Calculated properties

Formula  Symmetry  Case  Theory  Remark  Result  experimental value
Au$_{4}$Ti  I4/m  +2% (001) biaxial strain, out-of-plane dimension fixed  r²SCAN  doubtful: the average over energy may be far from the value at the Fermi level itself, and can even change the other way  density of states within about 0.2 eV of the Fermi level 0.649 states/eV per atom  -
Nb$_{2}$AuCuAg$_{4}$Te$_{8}$  I$\bar{4}$m2  -  HSE06  -  volume 32.3 Å³/atom  -
Cd$_{4}$PbTe$_{5}$  Imm2  -  r²SCAN  -  calculated smallest direct gap 1.746 eV  -
Sn$_{4}$CdZn$_{3}$As$_{6}$Sb$_{2}$  P1  -  r²SCAN  doubtful: the gap is so narrow that the bands may be crossed or inverted  calculated smallest direct gap 0.056 eV  -
AlScY$_{2}$O$_{6}$  R$\bar{3}$  ε = +1.6% along [0001], all other strain components zero  PBEsol  -  energy relative to the unstrained cell 1.857 meV/atom; uniaxial stress, positive in tension 3.673 GPa  -
Ni$_{2}$CaSb$_{2}$  P4/nmm  -  r²SCAN+rVV10  -  calculated band gap 0.00 eV  -
IrLa$_{6}$O$_{12}$  R$\bar{3}$  -  PBEsol  -  largest spin moment on one atom 1.524 μB  -
33R-carborundum  -  -1.2% isotropic strain within the (10$\bar{1}$0) plane  r²SCAN  -  electron effective mass 0.46 m_e  unstrained SiC (6H, P63mc): electron mass 0.69 m_e
Ca2MgAsN  P4/mmm  -  PBEsol  -  bulk modulus 72 GPa  -
xenon(IV) fluoride  I4/m  8 GPa  PBEsol+D3(BJ)  -  volume 12.3 Å³/atom  -
Sn$_{3}$Hg$_{2}$Pb$_{3}$S$_{8}$  Cm  -  PBEsol  doubtful: the gap is so narrow that the bands may be inverted  hole mass (harmonic mean over directions) 0.310 m_e  -
PbNiY  P6$_{3}$/mmc  -  PBEsol  without LO-TO splitting  highest zone-center phonon 192 cm-1  -
C12H10CuN12  P-1  -1.5% biaxial strain in the (001) plane  r²SCAN+D3(BJ)  doubtful  hole mass (harmonic mean over directions) 4.060 m_e  -
CoAlNb  P6$_{3}$/mmc  lattice parameters set to NbRuCo values  r²SCAN  -  density of states within about 0.2 eV of the Fermi level 0.464 states/eV per atom; shear modulus (Hill average) 80.14 GPa; Young's modulus (Hill average) 214.3 GPa; elastic constant C11 350.6 GPa; elastic constant C12 232.7 GPa; elastic constant C13 122.0 GPa  -
Ga4Al2AsSb5  C2  -  HSE06  -  electron effective mass 0.07 m_e  -
PbIn2SnO6  R-3  at 6 GPa  HSE06  -  calculated band gap 2.98 eV  -
CrRbTeO$_{6}$  P312  5 GPa  PBEsol+DMFT  -  largest lasting moment of a d shell in the paramagnet 1.013 μB; largest instantaneous moment of a d shell 1.831 μB; mass enhancement of the quasiparticles 3.405  -
TaRhCu2  Pmmn  -  r²SCAN  -  volume 13.7 Å³/atom  -
Cu$_{2}$Fe  P2$_{1}$/m  -  r²SCAN  not the ground state  calculated band gap 0.00 eV  -
Bi$_{2}$PbS$_{4}$  R$\bar{3}$m  -  r²SCAN+rVV10  -  volume 26.2 Å³/atom  Bi2PbS4 (Pnma): volume 25.19 Å³/atom (diffraction)
SrAuSn2  Cmcm  -1% uniaxial strain along [100]  vdW-DF3-opt1  -  density of states within about 0.2 eV of the Fermi level 0.366 states/eV per atom  -
IrFe$_{5}$Si$_{2}$  P$\bar{4}$m2  -  SevenNet-l3i5 (machine-learned potential)  without LO-TO splitting  highest zone-center phonon 375 cm-1  -
RuTiBr$_{6}$  P$\bar{3}$1m  +1% isotropic strain within the (0001) plane  LDA  -  energy relative to the unstrained cell 0.195 meV/atom; mean in-plane stress, positive in tension 0.341 GPa  -
NiSr$_{2}$I  P2$_{1}$/m  -  r²SCAN  doubtful: it includes the strain energy of another functional's geometry  formation energy -0.77 eV/atom  -